Simulation summary

compound, space group, case, method, remark, result, expt.
InTiO3, No. 221, -, DFT-PBE, without LO-TO splitting, highest zone-center phonon 502 cm⁻¹, -
Fe6CoPt, No. 123, -, DFT-PBEsol, -, density of states within about 0.2 eV of the Fermi level 0.638 states/eV per atom; spin polarisation near the Fermi level -38.45 %; largest spin moment on one atom 2.690 μB, -
CaGe4S5, I4/mmm, -, DFT-PBEsol, -, density 4.102 g/cm³; mean distance to the nearest neighbour 2.627 Å; lattice constant a 3.824 Å; lattice constant c 27.18 Å; mean distance from the Ca site to its 6 nearest neighbours 2.744 Å, -
Ir2Co3, Immm, -, DFT-PBE, -, density of states within about 0.2 eV of the Fermi level 1.299 states/eV per atom; spin polarisation near the Fermi level -28.33 %; largest spin moment on one atom 1.657 μB, -
NbGa2, No. 191, -, DFT-PBEsol, -, volume 15.7 Å³ per atom, -
Fe6ZnSi, No. 10, "+1.6% strain along [100], no Poisson relaxation", DFT-PBE, -, magnetic moment 1.68 μB per atom, -
HfRhGe, No. 189, "(0001) biaxial strain, ε = +2.25%", DFT (LDA), -, computed band gap 0.00 eV, -
HfWVC3, No. 164, at 15 GPa, DFT-PBE, -, density of states within about 0.4 eV of the Fermi level 0.411 states/eV per atom, -
PbTi2SiO6, P4/mmm, -, MACE-MPA-0 (machine-learned potential), -, formation energy -2.13 eV per atom, -
MoCo9, No. 187, "(0001) biaxial strain, ε = +0.8%", SevenNet-0 (machine-learned potential), -, "energy relative to the unstrained cell 1.989 meV/atom; mean in-plane stress, positive in tension 3.449 GPa", -
m-HfO2, -, -, DFT-PBEsol, -, energy relative to the P42/nmc structure -46.45 meV/atom, -
TaCr5N6, No. 187, "(0001) biaxial strain, ε = -1.5%", MACE-MPA-0 (machine-learned potential), -, volume 8.5 Å³ per atom, -
fluorite-type Al2Cu, -, -, DFT-PBEsol, -, formation energy -0.18 eV per atom, "Al2Cu (I4/mcm): formation enthalpy = -9.75 kcal/mol, or -0.141 eV/atom (298 K)"
ordered In0.5Ga0.5Se, No. 160, -, PBE+D3, -, elastic constant C33 35.70 GPa; elastic constant C44 8.93 GPa; Poisson's ratio (Hill average) 0.267, -
NaKNbSe2, No. 156, -, PET-OMat-S (machine-learned potential), without LO-TO splitting, highest zone-center phonon 250 cm⁻¹, -
ordered AlP0.5As0.5, No. 31, -, PET-OMat-S (machine-learned potential), -, lowest optical phonon at the zone centre (negative if imaginary) 86.57 cm⁻¹, -
Ba2SrTi3O9, No. 65, "(001) biaxial strain, ε = +1%", MACE-MPA-0 (machine-learned potential), -, volume 13.0 Å³ per atom, -
ordered Si0.5Ge0.5, No. 194, -, revPBE, -, mean Fermi velocity 11.97 10⁵ m/s, -
MnTiO2Br2, No. 25, -, DFT (LDA), -, largest spin moment on one atom 4.560 μB, -
rhombohedral FeF3, -, -, DFT-r2SCAN, not the ground state, computed band gap 1.43 eV, -
alpha-Zn3V2O8, -, "(100) biaxial strain, ε = +2.4%", DFT-PBE, doubtful, electron effective mass 3.65 electron masses, -
NaYBiI, P4/mmm, -, MACE-MPA-0 (machine-learned potential), -, shear modulus (Hill average) 17.82 GPa; Young's modulus (Hill average) 45.84 GPa; elastic constant C11 67.44 GPa; elastic constant C12 39.72 GPa; elastic constant C13 15.20 GPa; elastic constant C33 55.39 GPa, -
Hf2Ti2VN5, No. 166, under uniaxial strain of -1.5% in the [11-20] direction, PET-OMAD-S (machine-learned potential), -, volume 9.9 Å³ per atom, -
α-Zr, No. 194, +3% biaxial (10-10) strain at constant perpendicular cell length, MACE-MPA-0 (machine-learned potential), -, lowest optical phonon at the zone centre (negative if imaginary) 71.60 cm⁻¹, -
Cs2S3, No. 36, -, PBE+D3(BJ), -, hole mass (harmonic mean over directions) 3.247 m_e, -
2H delafossite CuGaO2, -, +1.6% biaxial (0001) strain at constant perpendicular cell length, MACE-MPA-0+D3(BJ) (machine-learned potential), without LO-TO splitting, highest zone-center phonon 665 cm⁻¹, "unstrained CuGaO2 (rhombohedral delafossite, R-3m): highest zone-centre phonon = 729 cm⁻¹ (Raman spectroscopy)"
As2S3, No. 12, in the As2Se3 lattice, DFT-HSE06, -, computed smallest direct gap 1.357 eV, "unstrained As2S3 (phase not stated): smallest direct gap = 2.9 eV (single crystal, 10 K, strong direct-transition edge, optical absorption)"
ZrWAl6, No. 12, "(001) biaxial strain, ε = +2%", SevenNet-l3i5 (machine-learned potential), -, volume 16.4 Å³ per atom, -
HfZrN2, P-6m2, -, SevenNet-l3i5 (machine-learned potential), -, formation energy -1.72 eV per atom, -
SnPbTe2, No. 129, -, DFT-PBEsol, -, lowest optical phonon at the zone centre (negative if imaginary) 15.53 cm⁻¹, -
Na3PaF8, I4/mmm, +2.4% uniaxial strain along [001], r2SCAN+rVV10, -, volume 13.2 Å³ per atom, unstrained Na3PaF8 (I4/mmm): volume = 13.79 Å³/atom (diffraction)
Pt2Si3, No. 194, +1.6% biaxial (0001) strain at constant perpendicular cell length, LAK, -, computed band gap 0.00 eV, -